Calculations on Mg5In2 [C2/m] with PBEsol yield a V/N of 22.7 Å^3/atom.
With PET-OMAD-S (machine-learned potential), we obtain for niobium [#229] (biaxial ε_∥ = -1.5%, (001) plane) a V/N of 17.3 Å^3/atom. In the lab, unstrained Nb (Im-3m) shows a volume of 18.56 Å³/atom (diffraction).
Calculations on AlB3N4 [#44] (pressure: 1.5 GPa) with GLLB-SC yield a m_e* of 0.69 m_0.
Calculations on Bh CoPt (pressure: 4 GPa) with LAK yield a net magnetic moment μ of 1.20 Bohr magnetons per atom. When CoPt (tetragonal, P4/mmm) at ambient pressure is measured, the saturation moment per atom is 1.18 μB.
With PBE, we obtain for TaNb5As2P4 [#44] (+1% biaxial strain in (001), no Poisson relaxation) a calculated energy gap of 0.00 eV.
Calculations on PbLa2SnO6 [#146] with rSCAN yield a direction-averaged hole mass m_h (harmonic mean) of 2.027 m_0.
Calculations on 2H-copper gallium oxide with PBE+D3(BJ) yield a V/N of 11.2 Å^3/atom. Experiment gives CuGaO2 (R-3m) a volume of 11.32 Å³/atom (diffraction).
With HSE06@PBE, we obtain for cubic NaTaO3 [Pm-3m] (+2% biaxial strain in the (001) plane) a calculated energy gap of 4.02 eV. In experiments on unstrained NaTaO3 (perovskite, Pnma), the band gap is 4.0 eV (powder, diffuse reflectance).
Calculations on a 2D sheet of Sn3Ge5S4Se4 (isotropic in-plane strain of +3%) with HSE06 yield a calculated smallest valence-to-conduction band gap at the same k-point of 1.492 eV.
With PBE, we obtain for ScBN2 [#166] (remark: doubtful) an electronic density of states near the Fermi level (within about 0.2 eV) of 0.159 states/eV per atom.
Calculations on CuZnSn2O6 [#146] (pressure: 4 GPa) with HSE06 yield a net magnetic moment μ of 0.10 Bohr magnetons per atom.
Calculations on spinel zinc indium sulfide with LDA (VWN) yield a calculated energy gap of 1.12 eV. Experimentally, it has a band gap of 2.4 eV (spinel, 80 K, photoluminescence and resonant Raman).
With PBE, we obtain for InAlBi2 [#166] an electronic density of states near the Fermi level (within about 0.2 eV) of 0.615 states/eV per atom and a mean Fermi speed of 8.136 10⁵ m/s.
Calculations on Cd2SSe [R-3m] with PBE yield an enthalpy of formation of -0.50 eV per atom.
With LDA, we obtain for GaAlSb2 [R3m] (-1% biaxial strain in the (0001) plane) (remark: without LO-TO splitting) a highest-frequency Γ mode without LO–TO splitting of 328 cm^-1.
Calculations on CuLaMo2O8 [#82] (pressure: 4 GPa) with PBE yield a calculated energy gap of 0.95 eV.
With RPBE+D3(BJ), we obtain for InPS4 [I-4] (+2% biaxial strain in the (001) plane, other dimensions held) a calculated energy gap of 2.40 eV. When unstrained InPS4 (I-4) is measured, the band gap is 3.44 eV.
With r2SCAN, we obtain for Hf2ZrNbO8 [P-4m2] (+0.75% uniaxial strain along [110]) (remark: doubtful: the average over energy may be far from the value at the Fermi level itself, and can even change the other way) an electronic density of states near the Fermi level (within about 0.4 eV) of 0.256 states/eV per atom.
With PBE, we obtain for a 2D sheet of CdSn2O3 (lattice fixed to that of MgSn2O3) a VBM depth below vacuum of 4.71 eV.
Calculations on WPt2Si3 [#26] with PET-OMat-S (machine-learned potential) yield a minimum optical phonon frequency ω_min at the Γ point (imaginary modes negative) of 46.44 cm^-1.
Calculations on Sc5AlN6 [#12] with PBEsol yield a minimum optical phonon frequency ω_min at the Γ point (imaginary modes negative) of 178.7 cm^-1.
With rev-vdW-DF2, we obtain for InAl3B2N6 [#156] a mass density of 4.249 g cm⁻³, a nearest-neighbor distance averaged over all atoms of 1.748 angstrom, a unit-cell parameter a of 3.014 angstrom, a lattice constant c of 14.97 angstrom and a mean distance between the indium site and the 3 closest atoms of 2.045 angstrom.
Calculations on W2SSe3 [#156] with LDA yield a calculated energy gap of 0.77 eV.
Calculations on TiAl2 [#65] (uniaxial strain ∥ [010]: -1%) with PBE yield an electronic density of states near the Fermi level (within about 0.2 eV) of 0.447 states/eV per atom, an E_strain of 0.895 meV per atom and a stress along the uniaxial loading direction (positive for tension) of -1.788 GPa.